First-principles data

crystal & symmetry & case & method & remark & magnetic moment [μB/atom] & expt. \\
\hline
CuAgAlFeS₄ & I4̄, no. 82 & superlattice, 1/1 stacking & DFT-r2SCAN & not the ground state & 0.62 & - \\
Y2FeAu & P4/mmm & - & DFT (LDA) & doubtful & 0.00 & - \\
Mo-Ni-Cu compound MoNi₃Cu₄ & P4̄m2, no. 115 & - & DFT-r2SCAN & - & 0.24 & - \\
EuFCl & P4/nmm, no. 129 & - & DFT-PBEsol & - & 2.33 & - \\
Pd-Ni-Cu compound Pd₄NiCu₃ & P4/mmm, no. 123 & - & DFT (LDA) & - & 0.16 & - \\
Co-Pd-Ni compound CoPdNi₂ & R3̄m, no. 166 & - & DFT-HSE06 & doubtful: the cell isn't fully relaxed & 0.90 & - \\
Mo-Ni compound MoNi₃ & P4/mmm, no. 123 & - & LDA (VWN) & doubtful & 0.00 & - \\
LiSmTeSe & R3m & 1 + 1 superlattice & DFT-HSE06 & - & 1.25 & - \\
TaNbRu2Co2Al2 & P-4m2 & 1 + 1 superlattice & DFT-HSE06 & - & 0.25 & - \\
BaSrRuNbO₆ & R3̄m, no. 166 & superlattice, 2/2 stacking & DFT-PBEsol & - & 0.10 & - \\
HfVS4 & P-3m1 & - & rVV10+SOC & - & 0.17 & - \\
Co-Al-Ga compound Co₆AlGa & P4/nmm, no. 129 & superlattice, 2/2 stacking & DFT (LDA) & - & 0.85 & - \\
SrFeO2 & Cmcm & - & DFT-PBEsol & - & 0.67 & - \\
chromium sulfide chloride & - & ultrathin sheet, 180°-twisted bilayer, Cl-on-Cl stacking & HISS & - & 1.00 & - \\
D03 Fe₃Ga & - & - & WC & - & 1.48 & - \\
α-MnSe & Fm-3m & - & MVS & not the ground state & 2.50 & - \\
NaCuMnSe2 & P3m1 & - & DFT-r2SCAN & - & 1.00 & - \\
ferrous chloride & - & ultrathin sheet & DFT-r2SCAN & - & 1.33 & - \\
W-Ir-Co compound WIrCo₂ & Amm2, no. 38 & - & DFT-r2SCAN & - & 0.45 & - \\
Zn2VSe4 & I-4 & - & DFT-PBEsol & - & 0.14 & - \\
Co-Ni-Pt compound CoNiPt₂ & Pmmm, no. 47 & superlattice, 4/4 stacking & DFT-PBEsol & - & 0.79 & - \\
Zn₂VSe₂S₂ & P4̄, no. 81 & superlattice, 2/2 stacking & optPBE-vdW & - & 0.14 & - \\
USTe & P4/nmm & - & DFT-r2SCAN & - & 0.67 & USTe (Pnma): saturation moment per atom 0.5167 μB (magnetisation) \\
Co-Ni-Pt compound Co₄NiPt & Pmn2₁, no. 31 & superlattice, 2/2 stacking & SOGGA & - & 1.29 & - \\
InCrFCl2 & P4/mmm & - & DFT-r2SCAN & - & 0.80 & - \\
Ni-Mn-Bi compound Ni₆MnBi & Fm3̄m, no. 225 & superlattice, 1/1 stacking & DFT-PBEsol & - & 0.59 & - \\
MnPtSe₂S₂ & Cm, no. 8 & superlattice, 1/1 stacking & rev-vdW-DF2 & - & 0.46 & - \\
Nb2Co4AlGa & P4/mmm & 1 + 1 superlattice & DFT-PBEsol & - & 0.50 & - \\
LuScMn2Ru2Si2Ge2 & P2 & 2 + 2 superlattice & DFT-r2SCAN & - & 0.58 & - \\
HfVTe4 & P-3m1 & 1 + 1 superlattice & rVV10 & - & 0.21 & - \\
Nb-Co-Cu compound NbCo₄Cu & F4̄3m, no. 216 & - & WC & - & 0.43 & - \\
manganese cobalt germanide (MnCo₂Ge) & Fm3̄m, no. 225 & - & MGGAC & - & 1.26 & saturation moment per atom 1.278 μB (saturation magnetisation) \\